Computed values

| crystal | symmetry | system | functional | volume per atom [Å³/atom] | experiment |
|---|---|---|---|---|---|
| Ga3 In1 P2 Sb2 | Cmm2 | +3% uniaxial strain parallel to [100] | GGA-PBEsol | 25.7 | - |
| Hf1 K1 O6 Ti1 Y1 | F-43m | at 8 gigapascals | MS1 | 12.1 | - |
| Ba3 Bi4 Cu2 Mg2 | P-3m1 | +1% biaxial strain parallel to (0001) | SevenNet-l3i5+D3(BJ) (machine-learned potential) | 31.8 | - |
| HfTi3O8 | Immm | +1.6% uniaxial strain along [100] | HSE | 10.9 | - |
| HfFe2Al | Fm-3m | -1% uniaxial strain along [110] | GGA-PBEsol | 13.1 | - |
| thortveitite-type Sc2Ge2O7 | - | - | r²SCAN | 12.6 | - |
| rhombohedral Lu6MoO12 | R-3 | -1% uniaxial strain parallel to [0001] | GGA-PBEsol | 12.6 | - |
| Fe1 Hf2 Mn3 | R-3m | - | GGA-PBEsol | 13.5 | - |
| Ge1 Ir1 Mo1 Re1 | F-43m | - | GGA-PBEsol | 14.6 | - |
| β-cristobalite SiO2 | I-42d | +2.4% biaxial strain parallel to (100) | GGA-PBEsol | 16.0 | unstrained SiO2 (P3221): volume 12.57 Å³/atom (diffraction) |
| Co4 Ge1 Ru4 Si3 | Pm | - | PET-OMat-S (machine-learned potential) | 12.3 | - |
| C15 NpNi2 | - | - | PET-OMat-S (machine-learned potential) | 14.4 | volume 14.90 Å³/atom (diffraction) |
| Ba1 Ga1 O3 | Pm-3m | - | TPSS | 12.9 | - |
| Au2SnSb | P-6m2 | - | r²SCAN | 23.5 | - |
| Au1 Ca1 Ga6 | P4/mmm | at 5 gigapascals | r²SCAN | 18.2 | - |
| Al3 Mo2 | I4/mmm | at 4.5 gigapascals | GGA-PBEsol | 14.7 | - |